Simulation summary

When ordered In₀.₅Al₀.₅Sb (Cm, #8) (with the lattice vectors of InGaSb₂) is calculated with DFT (r2SCAN), the density of states within about 0.2 eV of the Fermi level is 0.409 states/eV per atom.
We ran DFT (LDA) on Co3Pd (P4/mmm) and found that its density of states within about 0.2 eV of the Fermi level is 1.133 states/eV per atom, its mean Fermi velocity is 3.137 10⁵ m/s, its spin polarisation near the Fermi level is -71.41 % and its largest spin moment on one atom is 1.761 μB.
We ran PBE+SOC on PdCuSn₈ (C222, #21) and found that its density of states within about 0.2 eV of the Fermi level is 0.409 states/eV per atom.
When ordered FeS₀.₅Te₀.₂₅Se₀.₂₅ (P-6m2, #187) is calculated with DFT (PBEsol), the density of states within about 0.2 eV of the Fermi level is 0.980 states/eV per atom.
We ran DFT (r2SCAN) on NiSnAs₂ (R3m, #160) and found that its density of states within about 0.2 eV of the Fermi level is 0.618 states/eV per atom and its mean Fermi velocity is 5.268 10⁵ m/s.
When hexagonal diiron phosphide is calculated with DFT (PBE), the density of states within about 0.2 eV of the Fermi level is 0.996 states/eV per atom, the spin polarisation near the Fermi level is -46.16 % and the largest spin moment on one atom is 2.092 μB. Experimentally, it has an ordered moment of 1.7 μB (single crystal, for Fe, 77 K, polarized neutron diffraction at liquid-nitrogen temperature).
When cubic Laves phase ZrW₂ (ε_biax = -1.2% in the (001) plane) is calculated with DFT (PBE), the density of states within about 0.2 eV of the Fermi level is 0.466 states/eV per atom, the energy relative to the unstrained cell is 5.368 meV/atom and the mean in-plane stress, positive in tension is -3.850 GPa.
When TiTaRu₂ (P4/mmm, #123) is calculated with DFT (LDA), the density of states within about 0.2 eV of the Fermi level is 0.783 states/eV per atom and the mean Fermi velocity is 3.458 10⁵ m/s.
We ran PBEsol+D3(BJ) on NaSb (F-43m, #216) and found that its density of states within about 0.2 eV of the Fermi level is 1.993 states/eV per atom and its mean Fermi velocity is 2.981 10⁵ m/s.
We ran DFT (PBE) on K2NiF4-type distrontium ruthenate (ε_biax = +3% in the (100) plane) and found that its density of states within about 0.2 eV of the Fermi level is 0.465 states/eV per atom, its spin polarisation near the Fermi level is 3.52 % and its mean in-plane stress, positive in tension is 5.586 GPa.
When CaPbNb2O6 (P4/mmm) is calculated with DFT (LDA), the density of states within about 0.2 eV of the Fermi level is 0.324 states/eV per atom.
When PdAuSn₈ (C222, #21) is calculated with revPBE (remark: doubtful), the density of states within about 0.2 eV of the Fermi level is 0.437 states/eV per atom.
We ran vdW-DF-cx on CaY (Pm-3m) (-3% uniaxial strain along [110], other dimensions held) and found that its density of states within about 0.2 eV of the Fermi level is 1.542 states/eV per atom, its mean Fermi velocity is 2.483 10⁵ m/s, its energy relative to the unstrained cell is 5.542 meV/atom and its uniaxial stress, positive in tension is -1.862 GPa.
When V₂Ir₃Cu₃ (P-4m2, #115) (at 15 GPa) is calculated with DFT (PBEsol), the density of states within about 0.2 eV of the Fermi level is 0.935 states/eV per atom.
We ran WC on a sheet of Hf2ZrTaSe8 (+0.5% uniaxial strain in its plane, at right angles to a shortest lattice vector) and found that its density of states within about 0.2 eV of the Fermi level is 0.309 states/eV per atom.
When HgSiN₂ (P3m1, #156) is calculated with DFT (PBE) (remark: doubtful), the density of states within about 0.2 eV of the Fermi level is 0.088 states/eV per atom.